Simulation summary

[vdW-DF3-opt2] Rb3Nb2AsSe11 (Cc): atomic volume = 28.6 Å3/atom [experiment: volume = 29.12 Å³/atom (diffraction)]
[PBE+D3] AgIO₃ (Pca2₁, orthorhombic): atomic volume = 15.5 Å3/atom [experiment: volume = 15.94 Å³/atom (diffraction)]
[optB86b-vdW] CdCl2-type FeCl₂: atomic volume = 20.4 Å3/atom [experiment: volume = 21.91 Å³/atom (diffraction)]
[optB86b-vdW] covellite CuS (P6₃/mmc, hexagonal): atomic volume = 16.9 Å3/atom [experiment: volume = 16.96 Å³/atom (295 K, diffraction)]
[PBE+D3] KVO₃ (Pbcm, orthorhombic): atomic volume = 15.8 Å3/atom [experiment: volume = 15.87 Å³/atom (diffraction)]
[HSE] Cu2Sb-type Mn₂Sb: atomic volume = 20.3 Å3/atom [experiment: volume = 18.17 Å³/atom (diffraction)]
[GGA-PBE] CePt₂ (Fd3̄m, cubic): atomic volume = 19.5 Å3/atom
[PBE+D3] orthorhombic BaBr₂: atomic volume = 33.6 Å3/atom [experiment: volume = 33.90 Å³/atom (diffraction)]
[vdW-DF3-opt2] NaInTe₂ (I4/mcm, tetragonal): atomic volume = 30.6 Å3/atom [experiment: volume = 31.53 Å³/atom (diffraction)]
[MS2] diamond cubic Si (Fd3̄m, cubic): atomic volume = 20.1 Å3/atom [experiment: volume = 20.02 Å³/atom (298 K, diffraction)]
[BLYP] BaZnF₄ (Cmc2₁, orthorhombic): atomic volume = 16.2 Å3/atom [experiment: volume = 14.85 Å³/atom (295 K, diffraction)]
[r2SCAN+D4] 1T-SnSe₂ (P3̄m1, trigonal): atomic volume = 26.6 Å3/atom [experiment: volume = 25.73 Å³/atom (diffraction)]
[MS2] alpha-Ti: atomic volume = 17.2 Å3/atom [experiment: volume = 17.64 Å³/atom (diffraction)]
[GGA-PBE] W5Si3-type V₅Si₃: atomic volume = 13.1 Å3/atom [experiment: volume = 13.21 Å³/atom (diffraction)]
[vdW-DF-cx] sphalerite-type CdSe: atomic volume = 28.4 Å3/atom [experiment: CdSe (P63mc): volume = 28.05 Å³/atom (diffraction)]
[MS2] L12 TmPt₃: atomic volume = 16.2 Å3/atom [experiment: volume = 16.48 Å³/atom (diffraction)]
[GGA-PBEsol] rhombohedral CsGeBr3 (R3m): atomic volume = 33.8 Å3/atom
[optB86b-vdW] Ti₂Ga (P6₃/mmc, hexagonal): atomic volume = 15.8 Å3/atom [experiment: volume = 16.15 Å³/atom (diffraction)]
[r²SCAN] rocksalt AgF: atomic volume = 14.9 Å3/atom [experiment: volume = 14.89 Å³/atom (diffraction)]
[revPBE+D3] perovskite RbMnF₃: atomic volume = 16.1 Å3/atom
[revPBE+D3] rock-salt RbF (Fm-3m): atomic volume = 23.8 Å3/atom [experiment: volume = 22.43 Å³/atom (diffraction)]
[SCAN] bixbyite In2O3 (Ia-3): atomic volume = 13.0 Å3/atom [experiment: volume = 12.94 Å³/atom (diffraction)]
[r2SCAN+D4] RbPb₂Br₅ (I4/mcm, tetragonal): atomic volume = 32.8 Å3/atom [experiment: volume = 32.05 Å³/atom (diffraction)]
[HSE06+D3] NbBr5 (P-1): atomic volume = 29.8 Å3/atom [experiment: volume = 30.28 Å³/atom (215 K, diffraction)]